Computed values

According to r²SCAN, UAg₂NaS₄ [#119] has a largest spin moment within a sphere of 1.30 μB.

According to r²SCAN, AlMn₅ [#65] has a largest spin moment within a sphere of 3.82 μB.

At the r²SCAN level, NiCo₂La [#160] shows a largest spin moment within a sphere of 1.86 μB.

At the r²SCAN level, Ti₂ScSb [#63] shows a largest spin moment within a sphere of 0.62 μB.

At the r²SCAN+U level, V₅O₁₀B₂ [#18] shows a largest spin moment within a sphere of 2.15 μB and a best other order less best altermagnet of -12 meV per magnetic atom.

According to r²SCAN+U, FeYF₅ [#15] has a largest spin moment within a sphere of 3.44 μB, a mean spin splitting in the top 1 eV of filled states of 0.001 eV, a mean spin splitting in the bottom 1 eV of empty states of 0.018 eV and a best other order less best altermagnet of 0.0 meV per magnetic atom.

According to r²SCAN+rVV10, Fe₂K₃Se₄ [#62] has a largest spin moment within a sphere of 3.46 μB and a best other order less best altermagnet of -3.4 meV per magnetic atom.

At the r²SCAN level, Zn₉Co₂Sc₃ [#71] shows a largest spin moment within a sphere of 1.42 μB.

According to r²SCAN+U, Cs2Cu3HfF12 [R-3m] has a largest spin moment within a sphere of 0.80 μB.

At the r²SCAN+U level, FeRbCl₃ [#15] shows a largest spin moment within a sphere of 3.60 μB and a best other order less best altermagnet of -1.0 meV per magnetic atom. In the lab, FeRbCl3 (P63/mmc) shows an ordered moment of 2 μB (for Fe, 1.6 K, neutron powder diffraction).

At the r²SCAN level, AgSnGeO5 [C2/c] shows a largest spin moment within a sphere of 0.45 μB.

At the r²SCAN level, Pd₃CoAs₂ [#72] shows a largest spin moment within a sphere of 0.33 μB.

According to r²SCAN+U+rVV10, TiH₂I₃ [#194] has a largest spin moment within a sphere of 0.90 μB and a best other order less best altermagnet of -0.7 meV per magnetic atom.

At the r²SCAN+U level, V₄O₅F₇ [#1] shows a largest spin moment within a sphere of 0.80 μB.

According to r²SCAN, AuGdOS [#17] has a largest spin moment within a sphere of 6.85 μB, a mean spin splitting in the top 1 eV of filled states of 0.012 eV, a mean spin splitting in the bottom 1 eV of empty states of 0.018 eV and a best other order less best altermagnet of 0.0 meV per magnetic atom.

At the r²SCAN+U level, Ba2ScNpO6 [Fm-3m] shows a largest spin moment within a sphere of 1.82 μB.

At the r²SCAN+rVV10 level, CrCsP₂Se₂S₅ [#5] shows a largest spin moment within a sphere of 2.74 μB.

At the r²SCAN+U level, AcCu₂NaF₈ [#97] shows a largest spin moment within a sphere of 0.79 μB and a best other order less best altermagnet of -0.5 meV per magnetic atom.

At the r²SCAN+U level, CaMoB₂O₆ [#15] shows a largest spin moment within a sphere of 1.15 μB.

According to r²SCAN, SnAuGd [#186] has a largest spin moment within a sphere of 7.11 μB and a best other order less best altermagnet of -15 meV per magnetic atom.

At the r²SCAN level, Rh₂NiBa₂ [#71] shows a largest spin moment within a sphere of 0.35 μB.

At the r²SCAN+U level, Tl3Co2PaO6 [C2/m] shows a largest spin moment within a sphere of 2.63 μB.

According to r²SCAN, GaInCo₂ [#123] has a largest spin moment within a sphere of 1.11 μB.

According to r²SCAN, GdPdZn [P-62m] has a largest spin moment within a sphere of 7.11 μB.